AgBiIn4S8 (R3m) by DFT-r2SCAN → volume 24.0 Å³/atom
ZnMgS$_{2}$ (Pmc2$_{1}$, No. 26) by DFT-r2SCAN → volume 21.1 Å³/atom
junitoite (CaZn$_{2}$Si$_{2}$O$_{7}$·H$_{2}$O) by DFT-r2SCAN → volume 11.2 Å³/atom; vs observed: volume 11.27 Å³/atom (293 K, diffraction)
gaudefroyite (Ca$_{4}$Mn$_{3}$O$_{15}$B$_{3}$C) by r²SCAN+U → volume 11.1 Å³/atom; vs observed: volume 11.01 Å³/atom (diffraction)
Mo$_{2}$V$_{2}$O$_{11}$ (R$\bar{3}$m, No. 166) by r²SCAN+rVV10 → volume 13.7 Å³/atom
SrYO$_{4}$B (Pnma, No. 62) by DFT-r2SCAN → volume 13.7 Å³/atom
KCdCO$_{3}$F (P$\bar{6}$c2, No. 188) by DFT-r2SCAN → volume 14.5 Å³/atom; vs observed: volume 14.43 Å³/atom (293 K, diffraction)
shandite-type Sn$_{2}$Ni$_{3}$S$_{2}$ (R$\bar{3}$m, No. 166) by DFT-r2SCAN → volume 16.3 Å³/atom; vs observed: volume 16.19 Å³/atom (diffraction)
BiSO$_{4}$F (C2/m, No. 12) by DFT-r2SCAN → volume 14.7 Å³/atom
Eu$_{2}$H$_{3}$Br (P$\bar{3}$m1, No. 164) by DFT-r2SCAN → volume 16.9 Å³/atom
PrK$_{2}$Cl$_{5}$ (Pnma, No. 62) by r²SCAN+rVV10 → volume 27.1 Å³/atom
PrRbS$_{2}$ (R$\bar{3}$m, No. 166) by r²SCAN+rVV10 → volume 29.6 Å³/atom; vs observed: volume 29.44 Å³/atom (293 K, diffraction)
Ca3AsBr3 (Pm-3m) by r²SCAN+rVV10 → volume 29.2 Å³/atom
CoCs$_{2}$Se$_{2}$ (Ibam, No. 72) by r²SCAN+rVV10 → volume 34.2 Å³/atom
FeNaK$_{2}$O$_{3}$ (Cmme, No. 67) by r²SCAN+U → volume 16.2 Å³/atom
Al$_{2}$CdCl$_{8}$ (Pc, No. 7) by r²SCAN+rVV10 → volume 26.2 Å³/atom
PdS$_{2}$O$_{8}$ (C2/m, No. 12) by r²SCAN+rVV10 → volume 12.7 Å³/atom
CrCs$_{2}$Cl$_{4}$ (I4/mmm, No. 139) by r²SCAN+U+rVV10 → volume 30.8 Å³/atom
Nb$_{2}$Bi$_{4}$O$_{11}$ (P$\bar{1}$, No. 2) by DFT-r2SCAN → volume 14.6 Å³/atom
BaCo$_{3}$V$_{2}$O$_{10}$H$_{2}$ (R$\bar{3}$m, No. 166) by r²SCAN+U → volume 11.8 Å³/atom; vs observed: volume 11.82 Å³/atom (298 K, diffraction)
FeLa$_{6}$Ge$_{2}$S$_{14}$ (P3, No. 143) by DFT-r2SCAN → volume 23.6 Å³/atom
VScLa$_{2}$S$_{6}$ (P2$_{1}$/c, No. 14) by DFT-r2SCAN → volume 21.9 Å³/atom
Mo$_{2}$NaK$_{3}$O$_{8}$ (C2/c, No. 15) by DFT-r2SCAN → volume 16.9 Å³/atom; vs observed: volume 17.14 Å³/atom (290 K, diffraction)
GaZn$_{3}$B$_{6}$PO$_{12}$ (R3m, No. 160) by DFT-r2SCAN → volume 9.6 Å³/atom
MnGa2Cl8 (Pc) by r²SCAN+U+rVV10 → volume 25.5 Å³/atom
LiUN2 (I41/amd) by DFT-r2SCAN → volume 13.3 Å³/atom; vs observed: volume 13.31 Å³/atom (diffraction)
SnPt$_{2}$Y$_{2}$ (C2/c, No. 15) by DFT-r2SCAN → volume 21.8 Å³/atom
NbFeTe$_{3}$ (P2$_{1}$/m, No. 11) by r²SCAN+rVV10 → volume 26.8 Å³/atom
PbCo$_{2}$H$_{3}$P$_{3}$O$_{9}$ (Cm, No. 8) by r²SCAN+U → volume 11.6 Å³/atom; vs observed: PbCo2H3P3O9 (R3m): volume 11.55 Å³/atom (293 K, diffraction)
AlGaSrS$_{4}$ (P4/nbm, No. 125) by DFT-r2SCAN → volume 23.8 Å³/atom
LuBiO2 (R-3m) by DFT-r2SCAN → volume 17.5 Å³/atom
Tb$_{3}$Si$_{2}$O$_{6}$Cl$_{5}$ (C2/m, No. 12) by DFT-r2SCAN → volume 19.6 Å³/atom